DFT results

compound	space group	system	theory	remark	result	experiment
W24N47Cl	C2	(100) surface	DFT (r2SCAN)	-	surface formation energy 1.6 J m⁻²	-
Ir2SnBa3O9	#194	-	hybrid DFT (HSE06)	-	calculated band gap 1.4 eV	-
Zr2ON2	#1	no spin	DFT (r2SCAN)	-	ρ 5.76 g/cm3; atomisation energy per atom 7.17 eV per atom	-
GaAl3O6	Ia-3	neutral O vacancy	DFT (r2SCAN)	-	total magnetic moment change ΔM upon vacancy formation 0.00 Bohr magnetons	-
PaPtSn	F-43m	-	DFT (r2SCAN)	-	formation enthalpy -0.9 eV per atom	-
Ca2Zr3Ge4	P41212	-	DFT (r2SCAN)	-	mean formation energy of a set of vacancies 1.84 eV	-
LiAlSiO4	I-4	-	DFT (r2SCAN)	-	formation enthalpy -3.0 eV per atom	LiAlSiO4 (eucryptite): formation enthalpy = -507.1 kcal/mol (298 K)
Al6TiSc2	#141	(116) facet	DFT (r2SCAN)	-	WF 4.2 eV	-
Co2FeB	#62	-	DFT (r2SCAN)	-	average volume per atom 10 Å³/atom	-
LiSiSe2	P2/c	-	derived from HSE06, and from the study of doping limits (r2SCAN+rVV10, against HSE06's band edges)	-	width of the Fermi-level window between the doping limits 0.41 eV	-
Sn4TiGe3O12	#2	-	a fit to the RPA's screening (on r2SCAN's bands)	-	range-separation parameter 1.26 Å⁻¹	-
Al3Sr	#63	(110) facet	RPBE	-	DFT (RPBE) adsorption energy for H* -0.38 eV	-
IrMo	#123	-	DFT (r2SCAN)	-	average volume per atom 15 Å³/atom	IrMo (Pmma): volume = 14.64 Å³/atom (diffraction)
PdSrC4	#191	-	DFT (r2SCAN)	-	bulk modulus 96 GPa	-
Co4GeAs3	#6	-	DFT (r2SCAN)	-	average volume per atom 13 Å³/atom	-
CuBaGeN	#129	-	DFT-PBEsol	-	net spin moment 0.0 μB/atom	-
AlMgGdO4	#62	-	DFT (r2SCAN)	-	ρ 6.24 g/cm3; decomposition energy (negative if stable) 115 meV/atom; atomisation energy per atom 6.25 eV per atom	-
Na3Ge3SbSi2O14	#150	-	DFT (r2SCAN)	-	shear modulus of elasticity 43 GPa; Young's modulus 109 GPa	-
copper molybdate-III	-	(10-1) facet	DFT (r2SCAN)	-	surface formation energy 0.6 J m⁻²	-
Th3As4	I-43d	-	DFT (LDA)	-	shear modulus of elasticity 60 GPa; Young's modulus 152 GPa	-
Mo5Nb7In4O24	#38	-	DFT (r2SCAN)	-	formation enthalpy -2.2 eV per atom	-
La4Nb6O19	I222	-	DFT (r2SCAN)	-	net spin moment 0.0 μB/atom	-
Pt2Re	#71	(110) facet	DFT (r2SCAN)	-	surface formation energy 1.9 J m⁻²	-
Bi5SbO20N4	#3	-	hybrid DFT (HSE06)	-	calculated band gap 3.2 eV	-
Zn2SrAs2	#164	-	DFT (r2SCAN)	-	ρ 5.47 g/cm3; decomposition energy (negative if stable) -91 meV/atom	-
GaAg15BP15N32	#82	-	r2SCANh	-	calculated band gap 2.4 eV	-
LaSb (lanthanum antimonide)	#194	-	r2SCAN+rVV10	-	net spin moment 0.0 μB/atom	-
Co8Nb5Ti3Li3Si8	#38	(001) facet, no spin	DFT (r2SCAN)	may be polar	surface formation energy 2.4 J m⁻²	-
Al5Co6Mn	#65	-	r2SCAN, from the Fermi surface	-	direction-averaged plasma frequency 2.92 eV	-
C14 Mg2Y	#194	-	DFT (r2SCAN)	-	average volume per atom 26 Å³/atom	volume = 25.47 Å³/atom (diffraction)
AlCuTeS	#9	-	a search for surface states (r2SCAN)	may differ on a face or cut of like energy	calculated portion of the bandgap spanned by surface states 0.58 eV; calculated extension of filled surface states into the gap from the valence band edge 0.01 eV; calculated extent of unoccupied surface states into the band gap 0.57 eV	-
L12 Pt3Sn	Pm-3m	neutral Pt vacancy	DFT (r2SCAN)	-	total magnetic moment change ΔM upon vacancy formation 0.00 Bohr magnetons	-